Computed values

Compound & Space group & Theory & Cell volume per atom [Å^3/atom] & experiment \\
\hline
GaAl$_3$AsP$_2$Bi & No. 8 & DFT-r2SCAN & 23.6 & - \\
rock-salt InAs & Fm-3m & GFN1-xTB (tight binding) & 19.4 & InAs (F-43m): volume = 27.79 Å³/atom (diffraction) \\